Computed values

crystal & symmetry & case & theory & remark & result & experiment \\
\hline
Y₆BSe₃S₂(010) & C2/m & 5.9 Å film & rev-vdW-DF2 & - & electron work function 3.0 eV & - \\
NbTaHf₂C₄ & I4/mmm & - & HSE06 & - & mean density of states in a window of roughly ±0.4 eV centred on EF 0.225 states/eV per atom & - \\
Mo₂Sn₂S₇Te & Cm & W at the Mo position, 1 in 6 & r²SCAN+D3(BJ) & doubtful: it includes the strain energy of another functional's geometry & energy of substitution 0.2 eV & - \\
CoAuF₆ & P1̄ & 2D sheet, 1 layer & r²SCAN+rVV10 & - & E_f -1.6 eV/atom & - \\
IrMn₂Si(110) & F4̄3m & 4.1 Å film & HSE06 & - & theoretical energy band gap 0.0 eV & - \\
palladium disulfide & Pnnm & - & HSE06 & - & mean density of states in a window of roughly ±0.4 eV centred on EF 0.407 states/eV per atom & - \\
Al₇As₆Sb & R3m & neutral native As interstitial, 42-atom cell & r2SCAN & - & maximum displacement of a host atom from its unrelaxed position 0.898 Å & - \\
Co₂BaSi₂ & I4/mmm & - & MACE-MPA-0 (machine-learned potential) & - & E_f -0.5 eV/atom & - \\
LiNiPO4 & Cmcm & - & r2SCAN & - & largest on-site spin moment 1.722 μB & LiNiPO4 (Pnma): ordered moment 2.2 μB (for Ni, give or take 0.2, at 5 K, by neutron diffraction, on a single crystal) \\
Al₃Cu₇(110) & C2/m & 10.7 Å film & HSE06 & - & mean density of states in a window of roughly ±0.2 eV centred on EF 0.261 states/eV per atom & - \\
FeRuSrGe₂ & I4̄m2 & - & PBEsol+DMFT & - & long-time d-shell moment in the paramagnet (maximum over sites) 1.775 μB; largest instantaneous d-shell magnetic moment 2.300 μB & - \\
HgCd₂Te₃ & Cc & - & HSE06 & - & theoretical energy band gap 1.0 eV & - \\
Ir₃Ru(112̄0) & R3̄m & 5.4 Å film & TM & doubtful: it includes the strain energy of another functional's geometry & E_surf 3.7 J/m2 & - \\
In₂SeS & P3m1 & Te at the Se position (site 2 of 3), 1 in 9 & SCAN+rVV10 & doubtful: it includes the strain energy of another functional's geometry & energy of substitution 0.6 eV & - \\
Cd₄Mg₂S₄TeSe & Cm & - & r2SCAN & - & average bond length from Te to its 4 closest atoms 2.770 Å; average bond length from Se to its 4 closest atoms 2.620 Å & - \\
L10 FeNi & - & Ta at the Fe position, 1 in 16 & PBEsol & - & energy of substitution -0.5 eV & - \\